DFT results

In₃Ru (space group P4₂/mnm, no. 136) / DFT-PBEsol / longitudinal speed of sound: 4.48 km/s / transverse speed of sound: 2.53 km/s / Debye temperature: 297 K [measured: Debye temperature 258 K (single crystal, calorimetric, specific heat)]
Fe₂BaSe₃ (space group Pnma, no. 62) / DFT-PBE / longitudinal speed of sound: 3.07 km/s / transverse speed of sound: 1.67 km/s / Debye temperature: 187 K [measured: Debye temperature 205 K (orthorhombic, double chains of edge-sharing FeSe4 tetrahedra, single crystal, calorimetric, heat capacity)]
cubic perovskite SnBaO₃ / MS2 / longitudinal speed of sound: 6.21 km/s / transverse speed of sound: 3.70 km/s / Debye temperature: 503 K [measured: longitudinal speed of sound 6373 m/s (cubic, ceramic, about 95% dense, ultrasonic pulse-echo), transverse speed of sound 3814 m/s (cubic, ceramic, ultrasonic pulse-echo), Debye temperature 522 K (cubic, ceramic, from elastic constants, about 95% dense, ultrasonic pulse-echo)]
rhombohedral B₄C / optB86b-vdW / longitudinal speed of sound: 13.6 km/s / transverse speed of sound: 8.39 km/s / Debye temperature: 1407 K [measured: longitudinal speed of sound 14.04 km/s (polycrystal, ultrasonic), transverse speed of sound 8.84 km/s (ceramic, 298 K, ultrasonic), Debye temperature 1300 K (rhombohedral)]
Ni₂TmB₂C (space group I4/mmm, no. 139) / BLYP / longitudinal speed of sound: 5.71 km/s / transverse speed of sound: 2.91 km/s / Debye temperature: 432 K [measured: Ni2TmB2C (phase not stated): Debye temperature 320 K (1.5 to 400 K, calorimetric, specific heat)]
cyclohexasulfur (S) / OFR2 / longitudinal speed of sound: 2.85 km/s / transverse speed of sound: 1.72 km/s / Debye temperature: 189 K [measured: S (α, orthorhombic, Fddd): Debye temperature 527 K (298 K)]
AlCr₂C MAX phase / SCAN / longitudinal speed of sound: 8.11 km/s / transverse speed of sound: 5.02 km/s / Debye temperature: 738 K [measured: longitudinal speed of sound 8000 m/s (approximate, from two later studies), transverse speed of sound 4770 m/s (211 MAX phase), Debye temperature 673 K (polycrystal, calorimetric, low-temperature heat capacity)]
In₄Se₃ (space group Pnnm, no. 58) / vdW-DF-cx / longitudinal speed of sound: 3.13 km/s / transverse speed of sound: 1.72 km/s / Debye temperature: 188 K [measured: longitudinal speed of sound 3.15 km/s (polycrystal, ultrasonic measurement), transverse speed of sound 1.81 km/s (polycrystal, ultrasonic measurement), Debye temperature 198 K (from elastic constants, ultrasonic pulse-echo)]